DFT results

| compound | space group | system | measured | functional | remark | result |
|---|---|---|---|---|---|---|
| ZrTeF2 | Pmmn | - | - | r²SCAN | - | mean electron mass 0.70 m_e |
| Ga2 S2 Te1 | I41md, #109 | uniaxial [100] strain of +0.5% | - | SevenNet-l3i5 (machine-learned potential) | - | energy relative to the unstrained cell 0.085 meV/atom; uniaxial stress, positive in tension 0.197 GPa |
| Fe2 Ge2 Mg2 N1 | C2/m, #12 | +1.5% biaxial strain parallel to (010) | - | r²SCAN | - | lattice constant a 10.56 Å; lattice constant b 3.651 Å; lattice constant c 6.576 Å; density 5.320 g/cm³; mean distance to the nearest neighbour 2.076 Å; shortest distance from N to its first shell of neighbours 1.727 Å |
| CaSnO3 | R-3 | - | band gap = 4.4 eV (powder, optical absorption) | TPSSh | - | calculated band gap 4.26 eV |
| Ga | R-3m, #166 | - | - | HSE12s | - | density of states within about 0.2 eV of the Fermi level 0.355 states/eV per atom |
| Ge1 Mg1 O3 | P21/m, #11 | - | Ge1 Mg1 O3 (Pbca): optical gap = 5.68 eV (polycrystal, 295 K, diffuse reflectance) | r2SCAN+D3(BJ) | - | calculated smallest direct gap 3.998 eV |
| As1 Bi2 Hf6 | P-62m, #189 | in the unit cell of Hf6Sb2As | - | PBEsol | - | elastic constant C33 186.1 GPa; elastic constant C44 72.20 GPa; Poisson's ratio (Hill average) 0.337; longitudinal speed of sound in a polycrystal 3.890 km/s; transverse speed of sound in a polycrystal 1.929 km/s; elastic Debye temperature 236.0 K |
| As2 Ba4 O1 | I4mm, #107 | - | - | PBEsol | - | lattice constant a 5.057 Å; lattice constant c 17.39 Å; density 5.341 g/cm³; mean distance to the nearest neighbour 2.849 Å |
| rock-salt NaF | Fm-3m | -0.8% biaxial strain in the (001) plane | unstrained NaF (Fm-3m): band gap = 11.5 eV (approximate value) | PBEsol | - | calculated band gap 6.25 eV |
| ZrSeTe | P21/m | at 4 GPa | - | rev-vdW-DF2 | - | calculated band gap 0.00 eV |
| C1 Mg1 Se1 Sn1 | Amm2, #38 | - | - | MACE-MPA-0 (machine-learned potential) | - | volume 20.9 Å³/atom |
| Co5 Ni1 | Cmmm, #65 | under uniaxial strain of +1.6% in the [100] direction, other dimensions fixed | - | v2-sregTM | - | density of states within about 0.2 eV of the Fermi level 1.045 states/eV per atom; spin polarisation near the Fermi level -72.73 %; largest spin moment on one atom 1.802 μB |
| TaTiNbMo5 | I4mm | - | - | r²SCAN | - | lattice constant a 4.501 Å; lattice constant c 12.73 Å; density 10.32 g/cm³; mean distance to the nearest neighbour 2.741 Å |
| Ba1 O8 P2 Se1 | C2/m, #12 | -4.5% biaxial strain parallel to (001) | - | MACE-MPA-0 (machine-learned potential) | - | energy relative to the unstrained cell 26.37 meV/atom; mean in-plane stress, positive in tension -6.729 GPa |
| Cd4 S5 Sn1 | R-3m, #166 | - | - | TPSS | doubtful: it includes the strain energy of another functional's geometry | energy of formation -0.53 eV/atom |
| Rh4 Sc1 Zn1 Zr2 | R-3m, #166 | - | - | rMS-RPBEl | - | density of states within about 0.2 eV of the Fermi level 0.608 states/eV per atom |
| Co6 Sb1 Si1 | P4/mmm, #123 | - | - | PBEsol | - | calculated band gap 0.00 eV |
| Hg3ZnSTe3 | R3m | - | - | HSE06 | - | lattice constant a 8.902 Å; lattice constant c 10.90 Å; density 7.208 g/cm³; mean distance to the nearest neighbour 2.592 Å; shortest distance from Hg to its first shell of neighbours 2.652 Å; longest distance from Hg to its first shell of neighbours 2.869 Å |
| Rb2 S4 Sr1 Zn2 | C2/m, #12 | - | - | GW (G0W0@PBE) | - | calculated smallest direct gap 3.683 eV |
| BiGaCl6 | R-3 | - | - | GLLB-SC | doubtful | hole mass (harmonic mean over directions) 1.651 m_e |
| ordered Al2Se2Te0.5S0.5 | Pmm2, #25 | +3% biaxial strain parallel to (100) | - | r²SCAN | - | volume 29.5 Å³/atom |
| ordered NiS0.5Se0.5 | I-4m2, #119 | - | - | r²SCAN | - | energy of formation -0.32 eV/atom |
| C4 Hf1 Ta1 W2 | C2/m, #12 | - | - | RPA@r2SCAN | - | energy of formation -0.40 eV/atom |
| ordered Ga0.5Al0.375In0.125As0.75P0.25 | Cm, #8 | - | - | PBEsol | - | energy of formation -0.35 eV/atom |